Compound	Symmetry	System	Functional	Remark	Result	experiment
monteponite (CdO)	-	-	DFT-HSE06	-	theoretical band-gap energy 0.86 eV	band gap 0.8 eV
Zr$_2$Ti$_5$NiSi$_8$	Pm	neutral Ti$_{Si}$ center (site 8 of 8), calculated in a cell of 32 atoms	DFT-r2SCAN	-	average outward breathing displacement of the defect's nearest neighbours 0.055 angstrom; greatest distance moved by any host atom 0.179 angstrom	-
Mn2Fe5	P-1	(100) surface, 8.7 Å film	DFT-r2SCAN	-	⟨d$_{NN}$⟩ 2.495 angstrom; distance between the top and bottom atomic planes of the slab 8.616 angstrom; shortest interatomic distance 2.413 angstrom	-
anhydrite III (CaSO$_4$)	P6$_4$22	vanadium on the S site, substituted fraction x = 1/6	DFT-r2SCAN	-	substitution energy -0.31 eV	-
V$_3$CrSe$_8$	R$\bar{3}$m	-	DFT-r2SCAN	-	density of states within about 0.4 eV of the Fermi energy 0.514 states/eV per atom; spin polarisation of the electronic states near the Fermi level 75.18 %; largest local magnetic moment (spin contribution) 2.794 μ_B	-
Sc$_3$Se	-	film, in (001) orientation,, thickness ~8 Å, In replacing the outermost Sc atoms	DFT-PBEsol	-	density of states within about 0.2 eV of the Fermi energy 0.785 states/eV per atom	-
BaIn (010)	Cmcm	d$_{slab}$ = 18.7 Å	DFT-r2SCAN	-	theoretical band-gap energy 0.00 eV	-
Mg$_9$Si$_5$	P6$_3$/m	Mn$_{Mg}$ center (4-fold site), substituted fraction x = 1/18	optPBE-vdW	doubtful: it includes the strain energy of another functional's geometry	substitution energy 0.69 eV	-